Simulation summary

NbWS3Se (P3m1) by DFT (r2SCAN) (remark: doubtful) -> DOS within ~0.4 eV of EF 0.376 states/eV per atom
MoReO6 (P4mm), vanadium at the Mo position, site fraction 1/4 by RPBE -> DOS within ~0.4 eV of EF 0.158 states/eV per atom
tetragonal perovskite TiPbO3, neutral vacancy on the O sublattice (2-fold site), in-plane strain: +0.5% biaxial, plane: (001), cell size: 30 atoms, μi = μi(pure element) by DFT (PBE) -> energy of formation 4.7 eV
LiNbO2 (P63/mmc), (11-20) surface, 5.8 Å film by DFT (PBEsol) -> ionisation energy 2.9 eV
Pt3VSe8 (P-3m1), isolated sheet, 1 layer thick by DFT-LDA -> DOS within ~0.2 eV of EF 0.311 states/eV per atom, spin polarization near EF 79.69 %, maximum local spin moment 1.306 Bohr magnetons
NbAsP (C2/m), O at the P position, site fraction 1/12 by DFT (r2SCAN) -> DOS within ~0.4 eV of EF 0.173 states/eV per atom
Al2ScInO6 (P21/c) by SevenNet-l3i5 (machine-learned potential) -> average volume per atom 11 Å^3/atom
RbCs3H4 (Pm-3m) by optB88-vdW -> Debye characteristic temperature from elastic data 167.3 K
rock-salt SnTe (Fm-3m) by DFT (r2SCAN) -> average volume per atom 32 Å^3/atom; vs experiment: volume 31.45 Å³/atom (diffraction)
Ag (R-3m), (0001) surface, 14.2 Å film by PW91 -> DOS within ~0.2 eV of EF 0.288 states/eV per atom
Cd3ZnO4 (P-43m) by DFT (PBEsol) -> E_form -1.1 eV per atom
ScZrBC2 (Cmcm) by PET-OMAD-S (machine-learned potential) -> average volume per atom 12 Å^3/atom